Simulation summary

Compound	Symmetry	System	Theory	Result	experimental value
monoclinic C<sub>22</sub>H<sub>12</sub>S<sub>2</sub>	P2<sub>1</sub>	-	r2SCAN+D3(BJ)	a 6.080 angstrom; unit-cell parameter b 7.569 angstrom; cell length c 16.14 angstrom; density ρ 1.525 g/cm3; mean NN distance 1.205 angstrom; conventional unit cell angle β 93.46 °	a = 6.187, b = 7.662, c = 16.21 Å (single crystal, 293 K, single-crystal X-ray diffraction, on the paper's own axes)
orthorhombic Mo<sub>4</sub>WNb<sub>2</sub>	Fmm2	pressure: 2 GPa	r²SCAN	a 3.182 angstrom; unit-cell parameter b 4.511 angstrom; cell length c 31.52 angstrom; density ρ 11.06 g/cm3; mean NN distance 2.731 angstrom; minimum first-shell coordination distance d<sub>min</sub> of W 2.715 angstrom	-
trigonal Ga<sub>2</sub>B<sub>2</sub>N<sub>3</sub>As	P3m1	pressure: 4 GPa	r2SCAN+rVV10	a 2.612 angstrom; cell length c 15.65 angstrom; density ρ 4.989 g/cm3; mean NN distance 1.865 angstrom; minimum first-shell coordination distance d<sub>min</sub> of As 1.915 angstrom; maximum first-shell As–neighbour separation r<sub>max</sub> 1.915 angstrom	-
GeSnO4	C2	-	r²SCAN	a 5.367 angstrom; unit-cell parameter b 9.504 angstrom; cell length c 8.935 angstrom; density ρ 3.728 g/cm3; mean NN distance 1.787 angstrom; conventional unit cell angle β 93.42 °	-
hexagonal PbSe	P6<sub>3</sub>mc	-	r2SCAN+rVV10	a 4.123 angstrom; cell length c 17.38 angstrom; density ρ 7.429 g/cm3; mean NN distance 2.805 angstrom	PbSe (cubic, Fm-3m): density = 8.15 g/cm³
hexagonal Ni<sub>2</sub>MgTe<sub>3</sub>	P6<sub>3</sub>22	(0001) biaxial strain, ε = +1.6%	r²SCAN	a 7.215 angstrom; cell length c 5.634 angstrom; density ρ 6.858 g/cm3; mean NN distance 2.739 angstrom; minimum first-shell coordination distance d<sub>min</sub> of Te 2.700 angstrom; maximum first-shell Te–neighbour separation r<sub>max</sub> 2.832 angstrom	-
TaAsP	P2/c	+1.6% uniaxial strain along [010]	r²SCAN	a 7.640 angstrom; unit-cell parameter b 6.833 angstrom; cell length c 9.104 angstrom; density ρ 9.237 g/cm3; mean NN distance 2.519 angstrom; minimum first-shell coordination distance d<sub>min</sub> of P 2.243 angstrom	-
tetragonal NiCoCeAs<sub>2</sub>	P4/nmm	[110] axis strained uniaxially by -2.4%	r²SCAN	a 4.141 angstrom; cell length c 9.235 angstrom; density ρ 8.551 g/cm3; mean NN distance 2.491 angstrom; minimum first-shell coordination distance d<sub>min</sub> of Ce 3.069 angstrom; maximum first-shell Ce–neighbour separation r<sub>max</sub> 3.533 angstrom	-